DFT results

When MoOBr2 (C2/m) is calculated with r2SCAN+U+rVV10, the shear modulus G is 25 GPa and the Young's modulus E is 61 GPa.
When monoclinic Au2Ni2Se5 (Pm, no. 6) is calculated with r2SCAN+rVV10, the maximum local moment m_max is 1.00 μ_B, the saturation magnetization is 0.00 T and the spin polarization ratio at the Fermi energy (absolute value) is 0.00 %.
When NaTcPO5 (P321) is calculated with HSE06, the V/N is 13.1 Å³/atom.
We ran r2SCAN+U on trigonal Fe4SrO7 (P-31c, no. 163) and found that its ρ is 4.53 g/cm3 and its energy above the convex hull of competing phases is 11 meV/atom.
When monoclinic PdMn2 (C2/m, no. 12) is calculated with r²SCAN, the enthalpy of formation is -0.33 eV per atom.
We ran r2SCAN+rVV10 on triclinic Mg5SiP2 (P-1, no. 2) and found that its calculated energy band gap is 0.76 eV.
When Ga3AlN4 (P63mc) is calculated with G0W0 with the Wannier-Mott model (from r2SCAN) (remark: with the binding by the Wannier-Mott model), the calculated optical band gap (G0W0-BSE) is 4.09 eV and the lowest zero-momentum exciton energy EX (G0W0/BSE) is 4.09 eV. As measured, Ga3AlN4 (alloy, P63mc) has a band gap of 3.95 eV (film, 106 nm, 300 K, spectroscopic ellipsometry).
We ran r²SCAN on cubic Al6Ru16Mn6V2LiSi (Fm-3m, no. 225) and found that its ρ is 8.96 g/cm3, its energy above the convex hull of competing phases is 22 meV/atom, its cohesive energy is 5.40 eV per atom and its DOS(EF) is 0.20 per eV per atom.
When hexagonal VRbF3 (P6_3cm, no. 185) is calculated with r2SCAN+U, the enthalpy of formation is -2.99 eV per atom.
We ran HSE06 on orthorhombic PdAg3YO4 (Cmce, no. 64) and found that its V/N is 14.7 Å³/atom.
When triclinic W2SrO7 (P-1, no. 2) is calculated with r²SCAN, the ρ is 6.51 g/cm3, the energy above the convex hull of competing phases is 30 meV/atom and the cohesive energy is 6.39 eV per atom.
When orthorhombic Rh2NiSb3 (Pnma, no. 62) is calculated with r2SCAN+rVV10, the ρ is 9.51 g/cm3, the energy above the convex hull of competing phases is 21 meV/atom, the cohesive energy is 4.58 eV per atom and the DOS(EF) is 0.51 per eV per atom.
When tetragonal CaSO4 (I-4, no. 82) is calculated with r²SCAN, the ρ is 1.54 g/cm3 and the cohesive energy is 4.95 eV per atom. In experiments on CaSO4 (Cmcm), the cohesive energy is 2887.8 kJ/mol, or 4.9883 eV per atom (298 K, standard enthalpy of atomisation). In experiments on CaSO4 (anhydrite, Cmcm), the density is 3 g/cm³ (from specific gravity).
When rhombohedral Al2Se3 (R-3c, no. 167) is calculated with r²SCAN, the enthalpy of formation is -0.92 eV per atom. Experiment gives Al2Se3 (phase not stated) a formation enthalpy of -1.119 eV/atom (298 K).
When tetragonal FeY (I4_1/amd, no. 141) is calculated with r²SCAN, the maximum local moment m_max is 2.66 μ_B, the saturation magnetization is 0.00 T, the spin polarization ratio at the Fermi energy (absolute value) is 0.00 % and the ferromagnetic stabilization energy relative to the lowest competing magnetic order is -62 meV per magnetic atom.
When monoclinic MoCrF7 (P2_1/c, no. 14) is calculated with r2SCAN+U+rVV10, the net magnetic moment μ is 0.00 Bohr magnetons per atom.
When rhombohedral Sn4As2Se (R3m, no. 160) is calculated with r2SCAN+rVV10, the net magnetic moment μ is 0.00 Bohr magnetons per atom.
We ran r2SCAN+U+rVV10 on triclinic CoBi2O5 (P1, no. 1) and found that its enthalpy of formation is -1.25 eV per atom.
When monoclinic Bi2PdMn2 (Cm, no. 8) is calculated with r2SCAN+rVV10, the net magnetic moment μ is 0.77 Bohr magnetons per atom.
We ran r2SCAN+U on monoclinic K2Fe2VO9P (C2/m, no. 12) and found that its V/N is 14.6 Å³/atom.
When GaCrMoTe4 (R3m) is calculated with r²SCAN (remark: the magnetic order is undecided), the maximum local moment m_max is 3.20 μ_B, the saturation magnetization is 0.19 T and the ferromagnetic stabilization energy relative to the lowest competing magnetic order is 0.0 meV per magnetic atom.
When a (10-12) slab of trigonal MgAs2O6 (P-31m, no. 162) is calculated with r2SCAN+rVV10, the surface energy γ is 1.13 J/m^2.
When monoclinic RhNi3Si4 (Pm, no. 6) is calculated with r²SCAN, the shear modulus G is 85 GPa and the Young's modulus E is 221 GPa.
When hexagonal BiMg3As2P (P6_3mc, no. 186) is calculated with r2SCAN+rVV10, the net magnetic moment μ is 0.00 Bohr magnetons per atom.